First-principles data

With DFT-PBE, we obtain for PdTiGe(10-10) surface (space group P-62m, hexagonal) (15.4 Å film) a work function Φ of 4.4 eV.
In the lab, Mg0.5Zn0.5O (alloy) shows a band gap of 4.5 eV (film, metastable solid solution). With PBE+D3(BJ), we obtain for ZnMgO2 (space group P2, monoclinic) a theoretical width of the largest electronic gap close to E_F of 2.023 eV and a theoretical electronic gap between occupied and empty levels of 2.023 eV.
Calculations on WTaTe4 (space group Pmn2_1, orthorhombic) with DFT-PBEsol yield a ρ_calc of 9.668 g/cc, an average distance from each atom to its closest neighbor of 2.750 Å, an a-axis length of 3.494 Å, a b-axis length of 6.438 Å, a c-axis lattice parameter of 13.37 Å and a mean interatomic distance between tantalum and its 8 nearest neighbouring atoms of 2.821 Å.
Calculations on Cs2Se3 (space group Cmc21) with PBE0@PBE yield a theoretical direct gap E_g,dir of 2.329 eV.
Calculations on InSc2Y2N5 (space group I4/mmm, tetragonal) with DFT (LDA) (remark: doubtful: it includes the strain energy of another functional's geometry) yield an enthalpy of formation of -1.8 eV/atom.
When SiO2 (amorphous) is measured, the ionisation energy is 9.4 eV. Calculations on β-cristobalite silica(110) surface (space group I-42d, tetragonal) (10.6 Å film) with DFT-PBEsol yield an ionisation energy of 8.2 eV.
With RPBE, we obtain for the (111) surface of HfRh3 (space group Pm-3m) (4.5 Å film) a N(E) within ~0.2 eV of E_F of 1.204 states/eV per atom.
Experiment gives Cd (phase not stated) a mean surface energy of 0.67 J/m² (573 K). Calculations on cadmium(001) surface (space group I4/mmm, tetragonal) (13.0 Å film) with DFT-PBEsol yield a surface energy of 0.9 J/m^2.
Calculations on Zn5S2Se2Te (space group Imm2, orthorhombic) with MACE-MPA-0 (machine-learned potential) yield a bulk modulus K of 56 GPa.
Calculations on wolframite-type scandium niobate (space group P2/c, monoclinic) with DFT-r2SCAN yield a minimum nearest-neighbour distance of 1.882 Å.
Calculations on the (110) surface of Ba2AgSb (space group Fm-3m) (11.6 Å film) with DFT-PBE yield an ionisation energy of 2.7 eV.
Calculations on a neutral V_N center (site 3 of 6) in Mo5W3N8 (space group Cm, monoclinic) (32-atom cell, from the pure elements) with DFT-r2SCAN yield a formation energy of 2.2 eV.
With DFT-PBEsol, we obtain for GaIn3N4(010) surface (space group Cm, monoclinic) (3.4 Å film) an ionisation energy of 5.4 eV.
Calculations on a neutral V_Ca center in calcium diantimonide (space group Cmcm, orthorhombic) (30-atom cell, Ca-rich) with PBE+D3 (remark: doubtful) yield a formation energy of 2.8 eV.
Calculations on As substituting for S (7-fold site) in Cs2S3 (space group Cmc21) (5.56% As) with PBEsol0 yield a theoretical electronic gap between occupied and empty levels of 2.278 eV, a net magnetic moment of the simulation cell (spin only) of 1 μB and a maximum local spin moment of 0.302 μB.
Calculations on Ni2FeMn (space group Pmmm, orthorhombic) with SevenNet-0 (machine-learned potential) (remark: not the ground state) yield an enthalpy of formation of 0.0 eV/atom.
Calculations on ZrHf5N6(100) surface (space group C2/m, monoclinic) (4.8 Å film) with DFT-PBE yield a work function Φ of 3.7 eV.
Calculations on Ga2InAlS6 (space group R3, rhombohedral) with DFT-PBEsol yield a ρ_calc of 4.187 g/cc, an a-axis length of 6.224 Å, a c-axis lattice parameter of 16.80 Å, a mean interatomic distance between indium and its 6 nearest neighbouring atoms of 2.605 Å and a mean interatomic distance between aluminum and its 6 nearest neighbouring atoms of 2.413 Å.
With PET-MAD-S 1.6 (machine-learned potential), we obtain for Al substituting for Zn in Mg2Zn2SiGeS8 (space group C2/m) (1 in 4) a ΔE_sub of -1.5 eV.
When La2Sb (I4/mmm) is measured, the volume is 32.32 Å³/atom (diffraction). Calculations on La2Sb (space group I4/mmm, tetragonal) with DFT-PBEsol yield a volume of 31 Å³/atom.
When Ga3In2N5 (alloy, P63mc) is measured, the band gap is 2.05 eV (film, optical transmission). With RPBE, we obtain for a neutral Ga_In center (site 1 of 2) in Ga3In2N5 (space group R3m, rhombohedral) (30-atom cell) a theoretical width of the largest electronic gap close to E_F of 0.400 eV and a theoretical electronic gap between occupied and empty levels of 0.400 eV.
With DFT-PBEsol, we obtain for HfZrN (space group Pmn21) a N(E) within ~0.4 eV of E_F of 0.462 states/eV per atom.
Calculations on Y4Hf3SnO14 (space group R-3m) with TPSS yield a CBM effective mass of 0.63 m_e.
With DFT-r2SCAN, we obtain for hexagonal Laves phase Os2Zr(10-10) surface (9.0 Å film) a surface energy of 2.9 J/m^2.